Crystal; Symmetry; Case; Functional; Remark; Theoretical direct band gap [eV]; experiment
ordered In0.25Ga0.5Al0.25Sb; No. 160; -3% biaxial strain in the (0001) plane; mBJ; -; 0.629; -
Ba3ZrTi2O9; No. 25; +3.38% shear strain between [010] and [100]; HSEsol; doubtful: the cell may not be fully relaxed; 3.901; -
In6Se7; P21/m; +2% uniaxial strain along [100]; hybrid DFT (HSE06); doubtful: the step to a band edge, which was taken from another method's bands, may not hold here; 0.670; unstrained In6Se7 (P21/m): smallest direct gap 0.81 eV (20 K, microthermoreflectance)
ordered Cd0.5Hg0.5Se0.5Te0.5; No. 160; -; HSEsol; -; 0.159; -
Ca3P2; No. 164; +1% uniaxial strain along [11-20]; DFT (PBEsol); -; 1.485; -
Rb2TiCl6; Fm-3m; on the lattice of Rb2ZrCl6; hybrid DFT (HSE06); -; 3.579; -
columbite TiO2; -; -1% uniaxial strain along [010]; GFN1-xTB (tight binding); -; 2.018; unstrained TiO2 (anatase, I41/amd): smallest direct gap 3.98 eV (experiment quoted from earlier work)
AlBNP; P-6m2; at 1 GPa; DFT (LDA); -; 0.657; -
ordered In0.75Al0.25N; No. 8; +1.5% biaxial strain in the (001) plane; HSE06@PBE; -; 1.298; -
SnPtS4; P2/m; at 1 GPa; vdW-DF-cx; -; 0.691; -
ordered SnS0.5Se0.5; -; 2D sheet, +1.2% uniaxial strain along a shortest lattice vector; HSE06@PBE; -; 1.325; -
AsInS2Te; No. 44; on the lattice of ScInS2Te; hybrid DFT (HSE06); -; 1.061; -
SiGe; P3m1; +3.6% uniaxial strain along [11-20], other dimensions held; PBE0; -; 1.412; -
Bi4TeSe5; -; sheet; PBE0@PBE; -; 2.289; -
NaNbO3; No. 160; +2.4% biaxial strain in the (11-20) plane; HSE06@PBE; -; 5.150; unstrained NaNbO3 (Pbcm): smallest direct gap 4.45 eV (295 K, spectroscopic ellipsometry)
TiSiC2; Cm; at 1.5 GPa; DFT (r2SCAN); -; 1.229; -
Ga4Se3S; P3m1; -; rev-vdW-DF2; -; 0.691; -
ordered In0.6Ga0.2Al0.2P; No. 44; +5.4% shear strain between [100] and [010]; LAK; -; 1.930; -
YScGaN3; No. 156; -; hybrid DFT (HSE06); -; 2.861; -
LiSr3NbO6; No. 167; -; PBE0@PBE; -; 5.964; -
zinc blende CdS; No. 216; -; HSEsol; -; 2.041; band gap 2.41 eV (cubic)
Ca2Mg4SbBi3; No. 156; on the lattice of Ca2Mg4AsBi3; DFT (LDA); -; 0.946; -
half-Heusler ZrCoBi; -; -; DFT (r2SCAN); -; 1.884; -
14H-SiC; -; -; DFT (PBE); -; 2.933; SiC (3C, F-43m): smallest direct gap 5.8 eV (X5v-X1c critical point transition, assigned with band calculation, reflectivity)